Calculated properties

ordered Sc2Te2.5Se0.5 in C2
functional: HSE06
enthalpy of formation: -1.50 eV per atom

Ga2Al2N3P in P3m1, +0.8% uniaxial strain along [1-100]
functional: AM05
calculated E_g: 0.00 eV

Sb4GaPAs4 in R3m
functional: PBEsol
enthalpy of formation: 0.12 eV per atom

Y2CuGe in Amm2
functional: PET-OMAD-S (machine-learned potential)
remark: without LO-TO splitting
maximum zone-center phonon frequency (no LO-TO splitting): 204 cm-1

Mo2WAl in Fm-3m
functional: PET-OMAD-S (machine-learned potential)
G_H: 47.92 GPa
isotropic Young's modulus in the Voigt–Reuss–Hill (VRH) scheme: 134.2 GPa
stiffness matrix element C11: 245.2 GPa
stiffness matrix element C12: 214.0 GPa
stiffness matrix element C44: 97.02 GPa
ν_H: 0.400

BeCu2GeSeS3 in Cm
functional: r2SCAN+rVV10
enthalpy of formation: -0.60 eV per atom

bromellite (beryllia), -1.5% isotropic strain within the (11-20) plane
functional: PBEsol
mean atomic volume: 6.7 Å³ per atom
lab value: unstrained BeO (P63mc): volume = 6.90 Å³/atom (diffraction)

Sr3SbBr3 in Pm-3m
functional: r2SCAN
enthalpy of formation: -2.11 eV per atom